DFT results

ZnGeN2 in R-3m, No. 166 was studied in HSE06@PBE, where its theoretical widest gap near the Fermi level equals 1.678 eV and its theoretical gap between filled and empty levels equals 1.678 eV. Experiment gives ZnGeN2 (Pna21) a band gap of 3.2 eV (powder, diffuse reflectance at room temperature).
A neutral tungsten vacancy defect (VW) in C11b WSi2 (Si-rich environment, 27 atoms per supercell) was studied in PET-OMAD-S (machine-learned potential), where its formation energy equals 2.1 eV.
Within GGA-PBEsol, a neutral aluminum vacancy defect (VAl) in NbAl12 in Im-3, No. 204 (calculated in a cell of 26 atoms) is found to have a mean outward shift of the defect site's first shell of neighbours of -0.010 Å and a largest shift of a host atom of 0.215 Å.
Within r²SCAN, the rutile ZnF2(110) surface (film 6.8 angstroms in thickness) is found to have a theoretical band gap of 4.0 eV. Experiment gives bulk ZnF2 (P42/mnm) a band gap of 7.0 eV.
Within r²SCAN, a neutral barium vacancy defect (VBa) in BaTiO3 in Amm2, No. 38 (biaxially strained by +2.4% in the (001) plane, supercell of 30 atoms, pure-element chemical potentials) (remark: doubtful: it includes the strain energy of another functional's geometry) is found to have a formation energy of 9.8 eV.
Within optB88-vdW, the zinc-blende InN(110) surface (film 3.5 angstroms in thickness) is found to have an electron affinity of 4.3 eV. Experimentally, InN (P63mc) has an electron affinity of 5.8 eV.
LiAgF2 in R-3m, No. 166 was studied in revPBE+D3(BJ) (remark: doubtful: it includes the strain energy of another functional's geometry), where its formation energy equals -1.9 eV/atom.
Zr2NiPtGe2 in P-4m2, No. 115 was studied in GGA-PBEsol, where its mean electron effective mass equals 0.65 m_e.
Within GGA-PBE, oxygen incorporated on the nitrogen sublattice (ON) (site 2 of 2) in Hf5C2N3 in C2/m, No. 12 (site fraction 1/9) is found to have a density of states within about 0.4 eV of the Fermi level of 0.242 states/eV per atom.
Within r2SCAN+D3(BJ), PdNb2S3Se3 in Cm, No. 8 is found to have a volume of 21 Å³/atom.
the vacancy-ordered double perovskite Rb2TiCl6(111) surface in Fm-3m, No. 225 (film 17.1 angstroms in thickness) was studied in LDA, where its electron affinity equals 4.8 eV.
Within LDA, the RhCuAl4(100) surface in I422, No. 97 (film 12.1 angstroms in thickness) is found to have a work function of 4.4 eV.
ZrAsPS6 in Pm was studied in PET-OMAD-S (machine-learned potential), where its formation energy equals -0.6 eV/atom.
Within GGA-PBEsol, Sn3STe2 in P-3m1, No. 164 is found to have a lattice constant a of 4.327 Å, a lattice constant c of 10.49 Å, a density of 6.277 g/cm³, a mean distance to the nearest neighbour of 3.017 Å and a shortest distance between two atoms of 2.908 Å.
A neutral molybdenum vacancy defect (VMo) in WMoGeSi3 in P4mm, No. 99 (calculated in a cell of 24 atoms) was studied in GGA-PBE, where its density of states within about 0.4 eV of the Fermi level equals 0.221 states/eV per atom.
Within SCAN, sulfur incorporated on the phosphorus sublattice (SP) in B2PN in P-4m2, No. 115 (25% S substitution) is found to have a theoretical widest gap near the Fermi level of 0.766 eV and a theoretical gap between filled and empty levels of 0.000 eV.
Within GGA-PBE, the (111) surface of Al3Co in Pm-3m (6.5 Å film) is found to have a density of states within about 0.2 eV of the Fermi level of 0.635 states/eV per atom.
the Sb4Te5Se(010) surface in Cm, No. 8 (film 8.5 angstroms in thickness) was studied in r²SCAN, where its theoretical band gap equals 0.9 eV.
the L10 FeNi(110) surface (film 3.5 angstroms in thickness) was studied in GGA-PBEsol, where its surface energy equals 2.7 J/m2.
Within GGA-PBEsol, tantalum incorporated on the tungsten sublattice (TaW) (site 4 of 4) in W4S3Se5 in P3m1, No. 156 (site fraction 1/12) (remark: doubtful) is found to have a net spin moment of the cell of 0.000 μB and a largest spin moment on one atom of 0.000 μB.
Within WC, a (0001) film of Co (about 14 Å thick, with Ir for the outermost Co) is found to have a density of states within about 0.2 eV of the Fermi level of 1.059 states/eV per atom, a spin polarisation near the Fermi level of -25.89 % and a largest spin moment on one atom of 1.707 μB.
Nitrogen incorporated on the carbon sublattice (NC) (site 4 of 4) in GeSi2C2Sn in P3m1, No. 156 (site fraction 1/12) was studied in SevenNet-l3i5 (machine-learned potential), where its substitution energy equals -1.1 eV.
Within PBE+D3(BJ), Ga4Se3S in P3m1, No. 156 is found to have a lattice constant a of 3.739 Å and a lattice constant c of 15.72 Å.
A sheet of ZrMo2O8 in P-3m1 (1 layer) was studied in LDA, where its mean electron effective mass equals 0.62 m_e.